First-principles data

B5P3NSb (space group R3m) by DFT-PBEsol -> volume per atom 11.7 Å³ per atom
NiCu (space group Pmmn) by DFT-r2SCAN -> volume per atom 10.9 Å³ per atom
TiPdPtGa (space group F-43m) by DFT-r2SCAN -> volume per atom 15.1 Å³ per atom
W3Li2 (space group I4/mmm) by HISS -> volume per atom 15.4 Å³ per atom
SiC (space group P42/mnm), -3% uniaxial strain along [100] by DFT-r2SCAN -> volume per atom 10.6 Å³ per atom; vs lab value: unstrained SiC (24-layer polytype, R3m): volume = 10.37 Å³/atom (diffraction)
AgAlTe2 (space group I-42d), +1.6% uniaxial strain along [110] by r2SCAN+SOC -> volume per atom 30.9 Å³ per atom; vs lab value: unstrained AgAlTe2 (I-42d): volume = 29.31 Å³/atom (diffraction)
Si4GePd3 (space group R3) by DFT-PBEsol -> volume per atom 14.9 Å³ per atom
ZnNb2B6 (space group P6/mmm) by DFT (LDA) -> volume per atom 8.8 Å³ per atom